DFT results

compound & space group & case & lab value & method & remark & result \\
\hline
MnFeNi6 & P4/mmm & (110) in-plane biaxial strain of -2.25%, no out-of-plane cell relaxation & - & PET-OMat-S (machine-learned potential) & - & strain energy Es 15.06 meV atom⁻¹; mean in-plane stress (negative in compression) -10.19 GPa \\
CuIn4 & I4/mmm & +3% uniaxial deformation along [001] & - & PBE & doubtful & strain energy Es 0.927 meV atom⁻¹ \\
spinel Na2MoO4 & - & (111)-plane biaxial strain: +0.75% & unstrained Na2MoO4 (Fd-3m): volume = 13.50 Å³/atom (298 K, diffraction) & PET-MAD-S 1.6 (machine-learned potential) & - & mean atomic volume 13.4 Å^3/atom \\
W4GaS8 & F-43m & - & - & PBEsol & doubtful: the average over energy may be far from the value at the Fermi level itself, and can even change the other way & D(E) averaged from about 0.4 eV below to about 0.4 eV above EF 0.374 states/eV per atom \\